{"formula": "LiSrLaF₆", "sg": "P3", "xc": "HSE06", "net magnetization [Bohr magnetons per atom]": 0.0}
{"formula": "AgCuZnSiTe₄", "sg": "I4̄", "xc": "HSE06", "volume [Å³ per atom]": 28}
{"formula": "FeV2O6", "sg": "C2/c", "xc": "r²SCAN+U with independent particles and r²SCAN+U's gap, where absorption reaches 1 per μm", "remark": "by direct transitions alone, 0.06 eV above the indirect gap", "photon energy at α = 1 × 10⁴ cm⁻¹ [eV]": 1.36}
{"formula": "Ga4TeSe3", "sg": "P63mc", "case": "(0001) surface", "xc": "r²SCAN+rVV10", "surface formation energy [J/m²]": 0.1}
{"formula": "scandium oxysulphide", "sg": "P6₃/mmc", "case": "wavelength: 589", "xc": "HSE06 with independent particles, at long wavelengths", "independent-particle refractive index n(λ → ∞) from the HSE06 band structure": 2.27, "static birefringence Δn (HSE06, IPA)": 0.032}
{"formula": "Ag2GeTeS2", "sg": "Imm2", "xc": "r²SCAN", "calculated density [g cm⁻³]": 5.26, "signed distance to the hull of all other phases (positive above) [meV/atom]": 25, "atomization energy per atom [eV per atom]": 3.19}
{"formula": "ordered LiTa₀.₇₅Nb₀.₂₅O₃", "sg": "R3", "xc": "r²SCANh", "net magnetization [Bohr magnetons per atom]": 0.0}
{"formula": "Zr₃MoN₆", "sg": "Cmc2₁", "xc": "r²SCAN", "heat of formation [eV per atom]": -1.4}
{"formula": "double perovskite Ba₂YSbO₆", "sg": "Fm3̄m", "xc": "HSE06", "net magnetization [Bohr magnetons per atom]": 0.0}
{"formula": "RbBi₄Se₇", "sg": "C2/m", "xc": "r²SCAN's bands fitted to HSE06's (with spin-orbit coupling)", "electronic band gap used (HSE06 hybrid functional, spin-orbit effects included) [eV]": 0.91}
{"formula": "Y₂SbSe", "sg": "Pmmn", "xc": "r²SCAN", "bulk modulus B [GPa]": 71}
{"formula": "LiCa2CuN2", "sg": "P42/mnm", "xc": "r²SCAN+rVV10", "calculated density [g cm⁻³]": 3.28, "signed distance to the hull of all other phases (positive above) [meV/atom]": -38, "atomization energy per atom [eV per atom]": 4.08}
{"formula": "SrGa₂Te₄", "sg": "Cccm", "xc": "r²SCAN+rVV10", "calculated density [g cm⁻³]": 5.33, "atomization energy per atom [eV per atom]": 3.45}
{"formula": "Ti₃SnO₈", "sg": "P2", "xc": "r²SCAN", "shear modulus G [GPa]": 106, "tensile modulus [GPa]": 266}
{"formula": "Sb₄S₃", "sg": "Pnma", "xc": "HSE06+D3", "remark": "with a line 95% as strong at 280 cm⁻¹", "position of the strongest IR peak (HSE06) [cm^-1]": 336}
{"formula": "trimanganese silicide", "sg": "I4̄", "xc": "r²SCAN+DMFT at 600 K with a fixed double counting", "visible light transmittance of a 10 nm metal film (DMFT) [%]": 26, "Eg from paramagnetic DMFT optics [eV]": 0.0, "DMFT optical conductivity integrated up to 0.5 eV, normalized to the band-structure value [%]": 79, "optical absorption coefficient α at λ = 5000 nm (DMFT) [per μm]": 22.9, "DMFT reflectance at 5000 nm [%]": 80, "solar-weighted absorptance of a smooth, flat surface from dynamical mean-field theory [%]": 42.1, "expt.": "Mn3Si (Fm-3m): band gap = 0 eV (a metal, no gap)"}